Task: estimate the DFT-r2SCAN result for InCuPt₂ in P4/mmm, tetragonal.
Answer: volumetric mass density 15.31 g/cm³, cohesion energy 4.84 eV atom⁻¹ and electronic DOS g(EF) 0.255 per eV per atom

Q: What does DFT-r2SCAN give for GaCdPS in R3m, rhombohedral?
A: The volumetric mass density is 4.52 g/cm³, the energy above the lowest-energy combination of other phases is 39 meV/atom and the cohesion energy is 3.19 eV atom⁻¹.

Task: estimate the DFT-r2SCAN result for AlZnLi₂ in F4̄3m, cubic.
Answer: magnetic moment 0.00 μB/atom

Q: What does DFT-r2SCAN give for CsInO2 in R-3m (temperature: 300, carriers: electrons, doping: 20)?
A: The electron drift mobility along the second-best axis at T = 300 K from AMSET is 77 cm² V⁻¹ s⁻¹, the relative contribution of polar optical phonons to electron scattering in the pure crystal at 300 K is 98 %, the inverse electron lifetime due to polar phonons in the impurity-free crystal at 300 K is 73.7 per ps, the AMSET mobility at 300 K for an electron concentration of 10²⁰ cm⁻³ is 87 cm² V⁻¹ s⁻¹, the electrical conductivity from AMSET at an electron concentration of 10²⁰ cm⁻³ and 300 K is 1400 S/cm and the (S²σ)_max along the best-performing axis (n-type, T = 300 K, AMSET) is 3.5 μW/(cm K²).

Q: What does a Pourbaix diagram (r²SCAN, with tabulated energies of ions and oxides) give for Pd₂MgLi₃Ge₂ in P4̄m2, tetragonal (pH: 7)?
A: The thermodynamic driving force for aqueous decomposition at pH 7 and a potential of 1.23 V is 3.47 eV atom⁻¹, the fraction of atoms, not counting oxygen and hydrogen, that pass into solution or the gas phase at pH 7 and a potential of 1.23 V is 75 % and the volume of oxygen-bearing solid decomposition products relative to the original volume at 1.23 V and pH 7 is 0.4.

Q: What does DFT (LDA) give for CaCl2 in Fd-3m?
A: The magnetic moment is 0.00 μB/atom.

Task: estimate the isotropic Eliashberg theory in PBEsol result for Li₅GeSi in R3m, rhombohedral.
Answer: superconducting critical temperature Tc from the isotropic Eliashberg equations 0.0 K

Q: What does DFT-r2SCAN give for HfCa₂O₄ in Pbam, orthorhombic?
A: The CBM effective mass is 0.72 m₀.

Q: What does DFT-r2SCAN give for Pd₂Sr in P6₃/mmc, hexagonal?
A: The theoretical VBM–CBM gap is 0.00 eV.

Task: estimate the DFT-r2SCAN result for ReLiO₄ in C2/m, monoclinic.
Answer: atomic volume 13.7 A^3/atom
In the lab, ReLiO4 (P-1) shows a volume of 14.47 Å³/atom (diffraction).

Task: estimate the DFT-r2SCAN result for Zn₂Rh₃Ba in P6/mmm, hexagonal.
Answer: ΔEf -0.35 eV atom⁻¹

Q: What does r²SCAN+rVV10 give for Cu₂Sr in P6/mmm, hexagonal?
A: The volumetric mass density is 5.49 g/cm³, the energy above the lowest-energy combination of other phases is 37 meV/atom, the cohesion energy is 3.41 eV atom⁻¹ and the electronic DOS g(EF) is 0.37 per eV per atom.

Q: What does DFT-r2SCAN give for Pd2AuIn in I4/mmm?
A: The volumetric mass density is 13.07 g/cm³, the energy above the lowest-energy combination of other phases is 11 meV/atom, the cohesion energy is 3.97 eV atom⁻¹ and the electronic DOS g(EF) is 0.25 per eV per atom.

Q: What does r²SCAN+rVV10 give for Hf₂TlSe₆ in Immm, orthorhombic?
A: The atomic volume is 24.5 A^3/atom.

Q: What does DFT-r2SCAN give for ZnAc₂O₄ in I4/mmm, tetragonal?
A: The CBM effective mass is 0.50 m₀.

Task: estimate the DFT (LDA) result for CsSi2P3 in P-4m2.
Answer: attenuation length at a wavelength of 30.4 nm from time-dependent DFT 143.6 nm, attenuation length at a wavelength of 58.4 nm from time-dependent DFT 24.1 nm, 30.4 nm reflectivity calculated with time-dependent DFT 0.29 %, 58.4 nm reflectivity calculated with time-dependent DFT 9.0 % and α⁻¹(30.4 nm)/α⁻¹(58.4 nm) 6.0

Q: What does DFT-r2SCAN give for La2ScIn in P4/mmm?
A: The volumetric mass density is 6.16 g/cm³, the cohesion energy is 3.89 eV atom⁻¹ and the electronic DOS g(EF) is 0.925 per eV per atom.

Task: estimate the r²SCAN+D4 result for BiBr₃ in P2₁/c, monoclinic.
Answer: CBM effective mass 0.71 m₀

Q: What does rev-vdW-DF2 give for InCl₃ in P6₃/mmc, hexagonal?
A: The ΔEf is -1.12 eV atom⁻¹.
Experimentally, InCl3 (C2/m) has a formation enthalpy of -128.4 kcal/mol (298 K).

Task: estimate the GW (G0W0@r²SCAN) result for YCaPS in P4/mmm, tetragonal.
Answer: theoretical VBM–CBM gap 0.69 eV

Q: What does DFT-r2SCAN give for CsBr2F in P2/m?
A: The ΔEf is -1.47 eV atom⁻¹.

Q: What does PBE+D3 with independent particles and HSE06's gap give for As₃Se₄I in R3m, rhombohedral (gap: HSE06, wavelength: 589, thickness: 100)?
A: The high-frequency dielectric constant ε∞ in the independent-particle approximation is 26.79.

Q: What does HSE06+D3 give for chalcopyrite GaAgTe₂?
A: The theoretical minimum vertical gap between the valence and conduction bands is 1.38 eV, the volumetric mass density is 6.14 g/cm³ and the energy above the lowest-energy combination of other phases is -20 meV/atom.
As measured, it has a band gap of 1.32 eV and a density of 6.05 g/cm³ (chalcopyrite, X-ray).

Q: What does optB86b-vdW give for OsOBr2 in Immm?
A: The volumetric mass density is 7.27 g/cm³, the energy above the lowest-energy combination of other phases is -21 meV/atom and the electronic DOS g(EF) is 0.09 per eV per atom.

Q: What does DFT-r2SCAN give for In₈Ba in P4/mmm, tetragonal?
A: The volumetric mass density is 6.74 g/cm³, the energy above the lowest-energy combination of other phases is 83 meV/atom, the cohesion energy is 2.57 eV atom⁻¹ and the electronic DOS g(EF) is 0.57 per eV per atom.

Q: What does DFT-r2SCAN give for NaAlSiS4 in I-4?
A: The volumetric mass density is 2.16 g/cm³.

Q: What does DFT-r2SCAN give for Bi₁₂PoO₂₀ in I23, cubic?
A: The atomic volume is 16.7 A^3/atom.

Task: estimate the DFT-r2SCAN result for ZnOs₂Ta in Fm3̄m, cubic.
Answer: volumetric mass density 17.56 g/cm³, cohesion energy 6.56 eV atom⁻¹ and electronic DOS g(EF) 0.665 per eV per atom

Task: estimate the G0W0@r²SCAN result for Ca5P8 in C2/m.
Answer: lowest direct r2SCAN+G0W0 bandgap 2.18 eV and Eg,dir − Eg (G0W0 on r2SCAN) 0.05 eV

Q: What does r²SCAN+D4 give for zircon-type NbBO₄?
A: The magnetic moment is 0.00 μB/atom.

Task: estimate the rev-vdW-DF2 result for ScPt₂Te₆ in P3̄m1, trigonal.
Answer: magnetic moment 0.00 μB/atom

Q: What does DFT-r2SCAN give for Cu₆TlS₄ in I4/mmm, tetragonal?
A: The energy width of the hyperbolic regime is 0.00 eV, the C*ab is 2, the color coordinate L* is 61, the a* (redness/greenness) is 0.00, the colour coordinate b* is 2 and the plasma energy (minimum over polarisation directions) is 0.91 eV.